DFT results

| compound | symmetry | experimental value | functional | result |
|---|---|---|---|---|
| MnZnO2 | Cm | - | PBEsol | enthalpy of formation -1.41 eV atom⁻¹ |
| 2H-SiC | P63mc | volume 10.34 Å³/atom (diffraction) | PET-MAD-S 1.6 (machine-learned potential) | volume 10.4 Å3/atom |